Computed values

GeO2 in Pna21, orthorhombic, -0.5% uniaxial strain along [100] by DFT (LDA) -> cell volume per atom 14.4 Å³ per atom [lab value: unstrained GeO2 (P42/mnm): volume = 9.23 Å³/atom (diffraction)]
Co3Ag2Sn in C2/m, monoclinic by DFT-r2SCAN -> DOS within ~0.2 eV of EF 0.530 states/eV per atom, spin polarization ratio near the Fermi energy -47.28 %, G_Hill 41.20 GPa, Hill Young's modulus EH 110.5 GPa, largest on-site spin moment 2.077 μ_B, Voigt-Reuss-Hill Poisson ratio ν_VRH 0.341
InGa3Al3Sb7 in R3m, rhombohedral by PET-OMAD-S (machine-learned potential) -> minimum optical phonon frequency ω_min at the Γ point (imaginary modes negative) 24.54 1/cm, average κL at 300 K 11.09 W/(m·K), phonon thermal conductivity perpendicular to the c-axis at 300 K 12.56 W/(m·K), κL along the c axis at 300 K 8.150 W/(m·K), average lattice thermal conductivity of the isotopically pure crystal at 300 K 11.22 W/(m·K)
ZrPdAl in Imma, orthorhombic by DFT-HSE06 -> cell volume per atom 17.0 Å³ per atom
MnFeB2 in Amm2, orthorhombic by DFT-r2SCAN -> distance from Fe to its farthest first-shell neighbor 2.201 Å
Rb2WOCl5 in I4mm by MS-PBEl -> DOS within ~0.2 eV of EF 0.459 states/eV per atom
MnPt2 in Immm, orthorhombic by DFT-HSE06 (remark: not the ground state) -> DOS within ~0.2 eV of EF 0.480 states/eV per atom, spin polarization ratio near the Fermi energy -10.25 %, largest on-site spin moment 4.380 μ_B
TiCu3 in Fm-3m by DFT-PBEsol -> minimum optical phonon frequency ω_min at the Γ point (imaginary modes negative) 157.9 1/cm